When KZnCO3F (P-6m2) is calculated with r2SCAN+rVV10, the calculated smallest direct gap is 2.053 eV. When CoMoTi (Ima2) is calculated with LDA, the density of electronic states g(E) within roughly 0.2 eV on either side of the Fermi level is 1.008 states/eV per atom. We ran SevenNet-0 (machine-learned potential) on AlScLa2O6 (P4/mbm) and found that its largest normal-mode wavenumber at the simulation cell's Brillouin-zone center is 724.7 cm⁻¹ and its ΔE vs. I4/m order is 5.412 meV/atom. We ran PBEsol on B2AsSb (R3m) and found that its formation energy from the elements is 0.2 eV atom⁻¹. When VNb4Ta3N8 (Cm) is calculated with r2SCAN, the mean atomic volume is 11 Å^3/atom. We ran LDA on Ni5Co3Si8 (Pm) (uniaxial strain ε = +2% along [001]) and found that its density of electronic states g(E) within roughly 0.4 eV on either side of the Fermi level is 0.351 states/eV per atom. When Zr4CSb4 (I4/mmm) is calculated with HSE03, the calculated band gap is 0.0 eV. We ran MACE-MPA-0 (machine-learned potential) on WMoZrHf3N6 (R3) ((0001)-plane biaxial strain: -1.2%) and found that its mean atomic volume is 11 Å^3/atom. We ran PBE on CoPdSi4 (P4/mmm) and found that its density of electronic states g(E) within roughly 0.2 eV on either side of the Fermi level is 0.234 states/eV per atom. Experiment gives MnSe (P63mc) a volume of 24.70 Å³/atom (diffraction). We ran PBE on manganese selenide (Fm-3m) and found that its mean atomic volume is 20 Å^3/atom. When ordered InP0.6Sb0.4 (Cm) is calculated with PBE, the calculated band gap is 0.0 eV. When Zn7Li (P-6m2) is calculated with LDA, the calculated band gap is 0.0 eV.